{"compound": "triclinic AlBa2Ca4Pb", "space_group": "P-1, No. 2", "method": "PBEsol", "formation energy [eV per atom]": -0.25}
{"compound": "tetragonal magnesium acetylide (MgC2)", "space_group": "P42/mnm, No. 136", "system": "(1 0 0) surface, slab thickness = 11.8 Å", "method": "PBEsol", "theoretical smallest direct gap [eV]": 2.507}
{"compound": "cubic CoFeGaV", "space_group": "F-43m, No. 216", "method": "r²SCAN", "remark": "doubtful", "lattice constant a [Å]": 5.707, "lab value": "a = 5.806 Å (polycrystal, 295 K, powder XRD)"}
{"compound": "tetragonal Co4GaMn3 (1 0 0) surface", "space_group": "I4/mmm, No. 139", "system": "slab thickness = 4.0 Å", "method": "HSEsol", "work function [eV]": 4.18}
{"compound": "orthorhombic ScSe5", "space_group": "Cmcm, No. 63", "method": "r2SCAN+D3(BJ)", "formation energy [eV per atom]": -0.70}
{"compound": "ZrTaSn2S8", "space_group": "P2/m", "system": "neutral S vacancy (site 1 of 4), 24-atom cell, from the pure elements", "method": "SG4", "remark": "doubtful: it includes the strain energy of another functional's geometry", "formation energy [eV]": 1.71}
{"compound": "scheelite-type potassium perruthenate", "method": "r²SCAN", "formation energy [eV per atom]": -1.22}
{"compound": "tetragonal AuNb2Ti5", "space_group": "I4/mmm, No. 139", "method": "BEEF-vdW", "density of states within about 0.4 eV of the Fermi level [states/eV per atom]": 1.587}
{"compound": "tetragonal Nb2Ta5Ti", "space_group": "I4/mmm, No. 139", "system": "neutral Nb antisite on the Ta site (next to 8 Ta), calculated in a cell of 32 atoms", "method": "r²SCAN", "mean outward shift of the defect site's first shell of neighbours [Å]": -0.011, "largest shift of a host atom [Å]": 0.035}
{"compound": "monoclinic As2Ge3P", "space_group": "C2/m, No. 12", "system": "2D sheet, thickness of 2 layers", "method": "HSE12s", "theoretical band gap [eV]": 1.56}
{"compound": "tetragonal Cd3S4Zn", "space_group": "P-4m2, No. 115", "system": "Hg on the Cd site (site 2 of 2), substitution level 1/12", "method": "r²SCAN", "lattice constant a [Å]": 4.050, "lattice constant c [Å]": 11.63, "mean distance from the doped site to its 4 nearest neighbours [Å]": 2.557, "change in volume per atom [%]": 0.171}
{"compound": "CaLaCuTe3", "space_group": "P21/m", "system": "(110) surface, 7.7 Å film", "method": "HSE06", "electron affinity [eV]": 2.95}
{"compound": "tetragonal Al2AuZr", "space_group": "P4/mmm, No. 123", "system": "neutral Al antisite on the Au site, 32-atom supercell, referenced to the pure elements", "method": "rVV10", "remark": "doubtful: it includes the strain energy of another functional's geometry", "formation energy [eV]": -0.15}
{"compound": "tetragonal Ag3IrY4 (1 1 0) surface", "space_group": "P4/mmm, No. 123", "system": "slab thickness = 7.4 Å", "method": "vdW-DF-C09", "remark": "doubtful: it includes the strain energy of another functional's geometry", "surface energy [J/m²]": 1.43}
{"compound": "Sc4Al3N7", "space_group": "C2/m", "system": "neutral Al vacancy (site 1 of 2), 42-atom cell, from the pure elements", "method": "HSE06", "remark": "doubtful: it includes the strain energy of another functional's geometry", "formation energy [eV]": 9.44}
{"compound": "orthorhombic Mo3S4Te4W", "space_group": "Pmm2, No. 25", "method": "evGW0@r2SCAN", "theoretical widest gap near the Fermi level [eV]": 1.157, "theoretical gap between filled and empty levels [eV]": 1.157}
{"compound": "triclinic P2S3SnY6", "space_group": "P-1, No. 2", "system": "neutral H in an interstitial position, 36-atom supercell, referenced to the pure elements", "method": "r²SCAN", "formation energy [eV]": 0.51}
{"compound": "trigonal Si5Sn", "space_group": "P3m1, No. 156", "system": "neutral Si antisite on the Sn site (site 2 of 2), calculated in a cell of 36 atoms", "method": "PBEsol", "density of states within about 0.4 eV of the Fermi level [states/eV per atom]": 0.102}
{"compound": "tetragonal Pd9TaZn2", "space_group": "P4/mmm, No. 123", "method": "r2SCAN+SOC", "density of states within about 0.4 eV of the Fermi level [states/eV per atom]": 0.678}
{"compound": "monoclinic AsGa2In4P5", "space_group": "Pm, No. 6", "system": "neutral P monovacancy (site 5 of 5), calculated in a cell of 24 atoms", "method": "r²SCAN", "mean outward shift of the defect site's first shell of neighbours [Å]": -0.249, "largest shift of a host atom [Å]": 0.678}
{"compound": "Cu3V2O8", "space_group": "P21/c", "system": "Bi substituting for Cu (site 1 of 2), 1 in 6", "method": "BEEF-vdW", "remark": "not the ground state; doubtful: the moment doesn't fit the electron count, so bands are partly filled on this k-mesh", "net spin moment of the cell [μB]": 0.828, "largest spin moment on one atom [μB]": 0.518}
{"compound": "ScRu2RhGa4", "space_group": "R-3m", "method": "r²SCAN", "lattice constant a [Å]": 4.297, "lattice constant c [Å]": 21.73}
{"compound": "BiSb2ScSe6", "system": "neutral Sb monovacancy (6-fold site) in a sheet, calculated in a cell of 20 atoms", "method": "r²SCAN", "remark": "doubtful", "work function [eV]": 5.99}
{"compound": "Au2In3Sb", "space_group": "P-4m2", "method": "optB88-vdW", "density of states within about 0.4 eV of the Fermi level [states/eV per atom]": 0.374}